First-principles data

At the HISS level, Sc2SnTe (R3m) shows a theoretical band gap of 0.00 eV.

According to HSE06, CdZn3Se3Te (P3m1) (constrained to the MgZn3Se3Te lattice) has a theoretical band gap of 1.48 eV.

According to PBEsol, CaBi2HfO6 (R3) (biaxial ε∥ = -3.6%, (0001) plane) has a theoretical band gap of 3.06 eV.

At the OFR2 level, Nb2GaP (R-3m) shows a theoretical band gap of 0.00 eV.

According to HSE06, KRb3BeP2 (R3m) has a theoretical band gap of 1.63 eV.

At the HSE06 level, TiMoCo2 (Cmmm) shows a theoretical band gap of 0.00 eV.

Measurements on Mg0.5Zn0.5O (alloy) find a band gap of 4.5 eV (film, metastable solid solution). According to TPSSh, MgZnO2 (P63mc) (at 1.5 GPa) has a theoretical band gap of 2.70 eV.

At the r2SCAN+rVV10 level, GeSbTe3 (R3m) (uniaxial [1-100] strain of -1.6%) shows a theoretical band gap of 0.00 eV.

According to HSE03, Ir3Cu (R-3m) has a theoretical band gap of 0.00 eV.

At the HSE06 level, LaAuO2 (R-3m) shows a theoretical band gap of 3.70 eV.

According to rVV10, V2InN (R-3m) has a theoretical band gap of 0.00 eV.

As measured, CdGeP2 (I-42d) has a band gap of 1.8 eV. According to HSE06, chalcopyrite CdGeP2 (I-42d) has a theoretical band gap of 1.67 eV.

According to r2SCAN, ScAl3N4 (P3m1) ((0001) biaxial strain, ε∥ = +1%, ε⊥ = 0) has a theoretical band gap of 3.40 eV.

Experiment gives Al2O3 (phase not stated) a band gap of 9.0 eV (bulk). According to M06-SX, Al2O3 (aluminum oxide) (R3m) has a theoretical band gap of 6.63 eV.

According to optB88-vdW, Hf2AuCu (P4/mmm) has a theoretical band gap of 0.00 eV.

At the HSEsol level, Zr2Nb (Cmcm) shows a theoretical band gap of 0.00 eV.

At the rVV10 level, Sc2O2Se (P-3m1) (uniaxial [0001] strain of -1%) shows a theoretical band gap of 1.07 eV.

According to LDA, D019 Fe3Ga (P63/mmc) (+1.6% uniaxial strain along [0001]) has a theoretical band gap of 0.00 eV.

According to HSE06, Mo3W5 (Cmmm) has a theoretical band gap of 0.00 eV.

At the r2SCAN+D3(BJ) level, F (P63/m) (at 2 GPa) shows a theoretical band gap of 4.01 eV.

At the HSE03 level, NiSn (P6/mmm) shows a theoretical band gap of 0.00 eV.

At the HSE06 level, KMgAs (P4/nmm) shows a theoretical band gap of 1.97 eV.

At the HSE06 level, Ca3BSbO3 (P6_3/mmc) shows a theoretical band gap of 2.90 eV.

At the AM05 level, LiRhF4 (Cmmm) (+2.4% uniaxial strain along [010], other dimensions held) shows a theoretical band gap of 0.97 eV.

At the DD-r2SCANH level, Sr2ZnO2Br2 (C2/m) (constrained to the Sr2ZnO2I2 lattice) shows a theoretical band gap of 6.17 eV.

According to HSE06, La2MnO4 (I4/mmm) (at 16 gigapascals) has a theoretical band gap of 2.36 eV.

According to r2SCAN, Ti4InN2S (P-6m2) has a theoretical band gap of 0.00 eV.

According to HISS, Ag2GeS2Te (Cmc2_1) has a theoretical band gap of 1.98 eV.

As measured, unstrained GaSb (zinc blende, F-43m) has a band gap of 0.81 eV (0 K, temperature-dependent photoluminescence). At the HSE06 level, zinc-blende gallium antimonide (+1.2% shear deformation between [001] and [110]) shows a theoretical band gap of 0.77 eV.

According to r2SCAN, Si5C (P3m1) (at 6 gigapascals) has a theoretical band gap of 0.00 eV.

At the HSE06+D3(BJ) level, P2Se (P2_1/m) (biaxial ε∥ = -1.5%, (001) plane) shows a theoretical band gap of 0.54 eV.

According to HSE06, HfZrGe2O8 (Cm) (on the lattice of HfTiGe2O8) has a theoretical band gap of 5.94 eV.